Simulation summary

| Formula | Space group | Case | Method | Remark | Result | measured |
|---|---|---|---|---|---|---|
| Cr3Pd7 | C2/m | spins ferromagnetic | r2SCAN | - | V/N 14.9 Å^3/atom | - |
| As4Te5 | P21/m | - | r2SCAN+D3(BJ) | - | heat of formation 0.07 eV/atom | - |
| Sc6WO12 | R-3 | +1% uniaxial strain along [1-100] | PBEsol | - | hole effective mass m_h* harmonically averaged over directions 1.081 m_0; strain energy 0.540 meV per atom; σ_uniaxial (tensile > 0) 1.729 GPa | - |
| Ta₃Co₂ | I4/mmm | - | MACE-MPA-0 (machine-learned potential) | without LO-TO splitting | maximum zone-center phonon frequency (no LO-TO splitting) 167 cm⁻¹ | - |
| magnesium iron hexahydride | Fm3̄m | - | HSE06 | - | heat of formation -0.28 eV/atom | formation enthalpy = -232.2 kJ/mol |
| C₄H₆N₄O₃S₂ | P1̄ | - | LDA | - | calculated minimum vertical band gap 3.296 eV | - |
| SiO2 | Cc | - | evGW0@r2SCAN | - | calculated minimum vertical band gap 9.110 eV | SiO2 (P42/mnm): optical gap = 8.75 eV (single crystal, 290 K, optical absorption threshold) |
| Rh5Co7 | P3m1 | - | LDA | - | calculated energy gap 0.00 eV | - |
| GaAl₂B₂Sb₅ | R3m | ordered R3m structure with 10% unlike-atom pairs | PET-OMAD-S (machine-learned potential) | - | V/N 24.2 Å^3/atom | - |
| SrRuFeO₆ | P3̄1c | ε_biax = -3% in the (0001) plane | HSE06 | - | calculated energy gap 1.87 eV | - |
| NbCu₇ | Fm3̄m | - | r2SCAN | - | V/N 12.7 Å^3/atom | - |
| Ge5S2Se2Te | R3m | - | PET-OMat-S (machine-learned potential) | - | incompressibility 35 GPa | - |